Calculated properties

crystal; symmetry; system; experiment; functional; remark; result
MgGa6Al; P4/mmm; at 5 GPa; -; DFT-LDA; -; DOS within ~0.2 eV of EF 0.354 states/eV per atom
Ba2PrRuO6; P4/mmm; +4.5% uniaxial strain along [100]; unstrained Ba2PrRuO6 (P21/c): ordered moment 2.2 μB (powder, for Pr, 7 K, neutron diffraction); DFT (PBEsol); doubtful: the run may have ended in a false, metastable or unconverged electronic or spin state; "DOS within ~0.2 eV of EF 0.932 states/eV per atom; spin polarization ratio near the Fermi energy -14.19 %; maximum site-projected spin moment 0.995 Bohr magnetons; energy relative to the unstrained structure 27.81 meV/atom; stress along the uniaxial loading direction (positive for tension) 8.114 GPa"
O2 Ru1; P4_2/mnm, tetragonal; under biaxial strain of +1% in the (110) plane, other dimensions fixed; -; DFT (r2SCAN); -; "DOS within ~0.2 eV of EF 0.518 states/eV per atom; average in-plane normal stress (+ tensile, − compressive) 7.176 GPa"
HfTa2SiC4; P3m1; on the lattice of HfTi2SiC4; -; DFT (r2SCAN); -; DOS within ~0.2 eV of EF 0.165 states/eV per atom